| Crystal | Space group | Case | Functional | Remark | Result | lab value |
|---|---|---|---|---|---|---|
| dilithium oxide | No. 225 | - | GW (G₀W₀@r²SCAN) | - | theoretical widest band gap in the vicinity of the Fermi level 7.450 eV; theoretical gap between the highest occupied and lowest unoccupied levels 7.450 eV | optical gap 6.6 eV (optical absorption) |
| KMg$_2$Cd$_2$As$_3$ | No. 166 | neutral Ar at an interstitial site (Ar$_\text{i}$), 32-atom cell | HSEsol | - | theoretical widest band gap in the vicinity of the Fermi level 0.803 eV; theoretical gap between the highest occupied and lowest unoccupied levels 0.803 eV | - |
| HfSi$_2$C$_3$ | No. 156 | - | r²SCAN | - | theoretical widest band gap in the vicinity of the Fermi level 1.224 eV; theoretical gap between the highest occupied and lowest unoccupied levels 1.224 eV | - |
| Zn$_8$SSe$_7$ | No. 160 | neutral Zn vacancy (V$_\text{Zn}$) (site 8 of 8), 48-atom cell | HISS | doubtful: the moment doesn't fit the electron count, so bands are partly filled on this k-mesh | theoretical widest band gap in the vicinity of the Fermi level 2.287 eV; theoretical gap between the highest occupied and lowest unoccupied levels 0.000 eV; net spin magnetic moment per cell 1 μ_B; maximum site-projected spin moment 0.360 μ_B | - |
| RbK2LaBr6 | R3 | - | r²SCAN+D3(BJ)-ATM | - | theoretical widest band gap in the vicinity of the Fermi level 4.607 eV; theoretical gap between the highest occupied and lowest unoccupied levels 4.607 eV | - |
| Cd$_2$Zn$_2$S$_3$Se | No. 3 | P dopant on a Se site (P$_\text{Se}$), 1 in 4 | HSE06 | doubtful: a missing or small moment may come from starting with too little spin, or none | theoretical widest band gap in the vicinity of the Fermi level 2.019 eV; theoretical gap between the highest occupied and lowest unoccupied levels 0.000 eV | - |
| CaGe$_2$O$_5$ | No. 2 | Ti dopant on a Ge site (Ti$_\text{Ge}$) (site 2 of 3), 1 in 12 | HSE06 | - | theoretical widest band gap in the vicinity of the Fermi level 4.686 eV; theoretical gap between the highest occupied and lowest unoccupied levels 4.686 eV | - |
| RbKAuBi | No. 40 | Sn dopant on a Bi site (Sn$_\text{Bi}$), 1 in 8 | DD-RSH-CAM | doubtful | theoretical widest band gap in the vicinity of the Fermi level 0.732 eV | - |
| Hf3ZrS8 | - | Se substituting for S (next to 2 Hf and 1 Zr) in a sheet, 1 in 24 | N12-SX | - | theoretical widest band gap in the vicinity of the Fermi level 2.076 eV; theoretical gap between the highest occupied and lowest unoccupied levels 2.076 eV | - |
| Cd$_5$Hg$_2$ZnS$_8$ | No. 8 | - | PBEsol | - | theoretical widest band gap in the vicinity of the Fermi level 0.697 eV; theoretical gap between the highest occupied and lowest unoccupied levels 0.697 eV | - |
| ScAlO3 perovskite | Pnma | - | DSH | - | theoretical widest band gap in the vicinity of the Fermi level 8.230 eV; theoretical gap between the highest occupied and lowest unoccupied levels 8.230 eV | - |
| LiGeSe$_2$ | No. 2 | - | optB88-vdW | - | theoretical widest band gap in the vicinity of the Fermi level 1.114 eV; theoretical gap between the highest occupied and lowest unoccupied levels 1.114 eV | band gap 2.08 eV (UV-visible-NIR diffuse reflectance) |
| Ga8TeSe4S3 | P3m1 | Sn substituting for Ga (site 1 of 8), 1 in 24 | TM | doubtful | theoretical widest band gap in the vicinity of the Fermi level 0.262 eV; theoretical gap between the highest occupied and lowest unoccupied levels 0.000 eV | - |
| Pb$_3$Sn$_2$Se$_2$Te$_3$ | No. 160 | Cl dopant on a Se site (Cl$_\text{Se}$) (next to 6 Pb), 25% Cl | TM | - | theoretical widest band gap in the vicinity of the Fermi level 0.378 eV; theoretical gap between the highest occupied and lowest unoccupied levels 0.000 eV | - |
| In$_2$AlPAs$_2$ | No. 1 | - | PBEsol+D3(BJ) | - | theoretical widest band gap in the vicinity of the Fermi level 0.595 eV; theoretical gap between the highest occupied and lowest unoccupied levels 0.595 eV | - |
| Sc$_5$In$_3$N$_8$ | No. 99 | S dopant on a N site (S$_\text{N}$) (site 8 of 8), 3.12% S | r²SCAN+D3(BJ)-ATM | - | theoretical widest band gap in the vicinity of the Fermi level 0.715 eV; theoretical gap between the highest occupied and lowest unoccupied levels 0.000 eV | - |
| M-type gadolinium orthotantalate | - | Zn dopant on a Ta site (Zn$_\text{Ta}$), 1 in 8 | DD-r²SCANH | - | theoretical widest band gap in the vicinity of the Fermi level 3.827 eV; theoretical gap between the highest occupied and lowest unoccupied levels 0.657 eV; net spin magnetic moment per cell 53 μ_B; maximum site-projected spin moment 6.960 μ_B | - |
| iron trialuminide | No. 136 | - | M05-2X | - | theoretical widest band gap in the vicinity of the Fermi level 2.268 eV; theoretical gap between the highest occupied and lowest unoccupied levels 2.268 eV | - |
| spinel cadmium indium selenide | No. 227 | neutral In antisite on the Cd site (In$_\text{Cd}$), 28-atom cell | r²SCAN | - | theoretical widest band gap in the vicinity of the Fermi level 0.445 eV; theoretical gap between the highest occupied and lowest unoccupied levels 0.000 eV | undoped CdIn2Se4 (phase not stated): band gap 1.55 eV (298 K) |
| NiWO4 | P2/c | - | HSE06 | not the ground state | theoretical widest band gap in the vicinity of the Fermi level 3.464 eV; theoretical gap between the highest occupied and lowest unoccupied levels 3.464 eV; maximum site-projected spin moment 1.731 μ_B | band gap 2.97 eV (wolframite), ordered moment 2.25 μB (single crystal, for Ni, single-crystal neutron diffraction) |
| magnesium monoxide | No. 72 | - | B1WC | - | theoretical widest band gap in the vicinity of the Fermi level 4.598 eV; theoretical gap between the highest occupied and lowest unoccupied levels 4.598 eV | MgO (rock salt, Fm-3m): band gap 7.7 eV |
| Tl$_2$TeS$_3$ | No. 62 | Cd dopant on a Tl site (Cd$_\text{Tl}$), 1 in 8 | HSE06 | - | theoretical widest band gap in the vicinity of the Fermi level 0.421 eV; theoretical gap between the highest occupied and lowest unoccupied levels 0.000 eV | undoped Tl2TeS3 (Pnma): smallest direct gap 1.61 eV (UV/Vis/NIR absorption) |
| monoclinic lanthanum orthoniobate | - | Sc dopant on a La site (Sc$_\text{La}$), 25% Sc | HISS+SOC | - | theoretical widest band gap in the vicinity of the Fermi level 5.976 eV; theoretical gap between the highest occupied and lowest unoccupied levels 5.976 eV | undoped LaNbO4 (monoclinic fergusonite, C2/c): band gap 4.35 eV (powder, UV-vis diffuse reflectance) |
| Pb$_3$TiO$_5$ | No. 4 | - | DD-r²SCANH | - | theoretical widest band gap in the vicinity of the Fermi level 4.278 eV; theoretical gap between the highest occupied and lowest unoccupied levels 4.278 eV | - |
| Cd3Hg2Zn3S8 | P3m1 | neutral Zn-on-Hg antisite (site 2 of 2), 48-atom cell | HSE06 | - | theoretical widest band gap in the vicinity of the Fermi level 1.689 eV; theoretical gap between the highest occupied and lowest unoccupied levels 1.689 eV | - |
| InGa$_2$AlSb$_4$ | No. 115 | - | evGW0@r²SCAN | - | theoretical widest band gap in the vicinity of the Fermi level 0.844 eV; theoretical gap between the highest occupied and lowest unoccupied levels 0.844 eV | - |
| LiH$_2$OCl | No. 51 | Se dopant on a Cl site (Se$_\text{Cl}$), 1 in 8 | DSH | doubtful | theoretical widest band gap in the vicinity of the Fermi level 4.058 eV | - |
| Cd$_5$Hg$_2$Te$_7$ | No. 8 | As dopant on a Te site (As$_\text{Te}$) (site 3 of 7), 1 in 21 | HSE06 | - | theoretical widest band gap in the vicinity of the Fermi level 0.768 eV; theoretical gap between the highest occupied and lowest unoccupied levels 0.000 eV | - |
| pyrochlore calcium pyroniobate | - | Ag dopant on a Ca site (Ag$_\text{Ca}$), 1 in 8 | HSE06 | doubtful | theoretical widest band gap in the vicinity of the Fermi level 1.775 eV | undoped Ca2Nb2O7 (phase not stated): band gap 4.3 eV (powder) |
| dolomite-type CaB$_2$SnO$_6$ | - | - | r²SCAN | - | theoretical widest band gap in the vicinity of the Fermi level 4.726 eV; theoretical gap between the highest occupied and lowest unoccupied levels 4.726 eV | - |
| Bi$_2$Se$_3$O$_{10}$ | No. 15 | - | HSE06 | - | theoretical widest band gap in the vicinity of the Fermi level 5.103 eV; theoretical gap between the highest occupied and lowest unoccupied levels 5.103 eV | - |
| germanium(IV) selenide | No. 122 | Li dopant on a Ge site (Li$_\text{Ge}$), 1 in 10 | HISS | - | theoretical widest band gap in the vicinity of the Fermi level 1.613 eV; theoretical gap between the highest occupied and lowest unoccupied levels 0.000 eV; net spin magnetic moment per cell 3 μ_B; maximum site-projected spin moment 0.384 μ_B | undoped GeSe2 (amorphous, glass): optical gap 2.24 eV (approximate) |